First-principles data

We ran r²SCAN on Ti4MoN4(100) in I4/m (t_film = 9.9 Å) and found that its work function Φ is 2.9 eV.
When BaRh2Sn(10-10) in P6_3/mmc (t_film = 11.8 Å) is calculated with HSE, the DOS within ~0.2 eV of EF is 0.442 states/eV per atom.
When TiMoN2 in P63/mmc is calculated with AM05, the DOS within ~0.4 eV of EF is 0.421 states/eV per atom.
We ran GGA-PBEsol on CuFe2Ge2 in Pmma (remark: doubtful) and found that its lattice parameter a is 4.862 angstrom, its b-axis lattice constant is 3.875 angstrom and its unit-cell parameter c is 6.685 angstrom. As measured, CuFe2Ge2 (Pmma) has a = 4.977, b = 3.966, c = 6.791 Å (295 K, powder X-ray diffraction, on the paper's own axes).
We ran HSE on Ta at the Ba position (TaBa) in cubic perovskite BaFeO3 (sublattice concentration 1/8) and found that its DOS within ~0.4 eV of EF is 0.077 states/eV per atom, its spin polarization near EF is 99.97 % and its maximum local spin moment is 3.849 μB.
We ran HSE on the (001) surface of BaCa2Sn in Cmcm (9.0 Å film) and found that its DOS within ~0.2 eV of EF is 0.938 states/eV per atom.
We ran GGA-PBEsol on Mn3Cr3Fe5Si5 in R3m (remark: doubtful) and found that its spin polarization near EF is 51.04 %, its GH is 101.3 GPa, its VRH-averaged elastic modulus E is 264.6 GPa, its maximum zone-centre vibrational frequency of the computational cell is 414.1 1/cm, its maximum local spin moment is 2.284 μB and its energy of mixing ΔE_mix (reference states: Mn3Fe8Si5 and Mn3Cr8Si5, both in space group Pm-3m) is -22.81 meV atom⁻¹.
When Mg substituting for Ti (site 1 of 3) in Ti5Co3 in P4/mmm (1 in 20) is calculated with GGA-PBEsol, the lattice parameter a is 2.956 angstrom, the unit-cell parameter c is 12.34 angstrom, the average bond length at the dopant site (8 nearest neighbors) is 2.591 angstrom and the atomic volume change ΔΩ/Ω0 is -0.099 %.
We ran BEEF-vdW on Pt2Pd5(001) in C2/m (t_film = 6.1 Å) and found that its DOS within ~0.2 eV of EF is 1.821 states/eV per atom.
We ran r2SCAN+D3(BJ) on InAl3As3Sb(010) in Cm (t_film = 4.2 Å) (remark: doubtful: it includes the strain energy of another functional's geometry) and found that its surface energy σ is 0.7 J m-2.
We ran GGA-PBEsol on Y4InSe2S in I4/mmm and found that its isotropic aggregate VS is 2.736 km/s and its θD^el is 314.9 K.
We ran GGA-PBEsol on the (101) surface of CaY4Pt5 in P4/mmm (13.5 Å film) and found that its DOS within ~0.2 eV of EF is 0.568 states/eV per atom.
We ran PBEsol+DMFT on a neutral vacancy on the Cr sublattice (VCr) in CrAl in P4/nmm (supercell of 32 atoms) and found that its largest long-lived d-shell local moment in the paramagnetic state is 0.476 μB and its maximum instantaneous local moment of a d shell is 2.105 μB.
We ran GGA-PBEsol on Ba2SrFe3O9 in P-3m1 and found that its DOS within ~0.4 eV of EF is 0.245 states/eV per atom, its spin polarization near EF is -28.11 %, its maximum zone-centre vibrational frequency of the computational cell is 473.3 1/cm, its maximum local spin moment is 2.763 μB and its energy of mixing ΔE_mix (reference states: BaFeO3 and SrFeO3, both in space group Pm-3m) is 4.996 meV atom⁻¹.
When the (11-20) surface of TiNiAl2 in P3m1 (8.4 Å film) is calculated with GGA-PBEsol, the work function Φ is 3.6 eV.
When Sr3Ag2In9 in C2/m is calculated with r²SCAN, the DOS within ~0.4 eV of EF is 0.261 states/eV per atom.
We ran r2SCAN+D3(BJ) on HgIrCl6 in C2 and found that its atomic volume is 25 Å3/atom.
We ran r²SCAN on BaAl4O7 in P6_3/m and found that its elastic stiffness coefficient c44 is 88.63 GPa, its Voigt-Reuss-Hill Poisson ratio ν_VRH is 0.263, its longitudinal sound velocity vl (polycrystalline) is 8.276 km/s, its isotropic aggregate VS is 4.696 km/s and its θD^el is 687.3 K.
We ran PBEsol+DMFT on MnCo2Ga3(110) in P4/mmm (t_film = 7.8 Å) and found that its largest long-lived d-shell local moment in the paramagnetic state is 3.152 μB and its maximum instantaneous local moment of a d shell is 3.386 μB.
When a neutral vacancy on the Zr sublattice (VZr) (next to 3 N) in Zr4Sn2CN in P-3m1 (supercell of 32 atoms) is calculated with N12, the DOS within ~0.4 eV of EF is 0.415 states/eV per atom.
We ran HSE on SrCaSn(110) in F-43m (t_film = 13.6 Å) and found that its valence band maximum below the vacuum level is 3.4 eV.
When Cd at the Si position (CdSi) in FeB-type titanium monosilicide (sublattice concentration 1/16) is calculated with GGA-PBEsol, the substitutional energy is 2.7 eV.
We ran r2SCAN+D4 on the (010) surface of MgHgZnTe3 in Cm (6.7 Å film) and found that its electron affinity is 3.5 eV.
When C substituting for N in Ti4BN2 in Cmcm (1 in 12) is calculated with r2SCAN+SOC, the DOS within ~0.4 eV of EF is 0.448 states/eV per atom.
When Ni at the Rh position (NiRh) in LaRhSb2 in C2/m (sublattice concentration 1/8) is calculated with r²SCAN, the lattice parameter a is 6.349 angstrom, the b-axis lattice constant is 6.370 angstrom, the unit-cell parameter c is 10.53 angstrom, the average bond length at the dopant site (4 nearest neighbors) is 2.526 angstrom and the atomic volume change ΔΩ/Ω0 is 0.091 %.
When a neutral vacancy on the In sublattice (VIn) in Zr8In2C3N3 in P-3m1 (48-atom supercell, elemental reference states) is calculated with MS-PBEl (remark: doubtful: it includes the strain energy of another functional's geometry), the E_f is 3.0 eV.
We ran GGA-PBEsol on ZrS in P4/nmm and found that its DOS within ~0.4 eV of EF is 0.592 states/eV per atom.
When Sn at the Rh position (SnRh) in a sheet of RhSbS3 (sublattice concentration 1/8) is calculated with GGA-PBEsol, the substitutional energy is 0.5 eV.
When Pb4STe3 in P4/mmm is calculated with r2SCANh, the calculated energy band gap is 0.8 eV.
When MnSe2O5 in C2/c is calculated with r²SCAN, the calculated largest eigenvalue gap in the neighborhood of the Fermi level is 1.995 eV and the calculated E_LUMO − E_HOMO is 1.995 eV.
When Ag2HgSiSe4 in I-42m is calculated with HISS, the calculated energy band gap is 1.3 eV.
When the (100) surface of TaNiP in Pnma (6.0 Å film) is calculated with r²SCAN, the DOS within ~0.2 eV of EF is 0.713 states/eV per atom.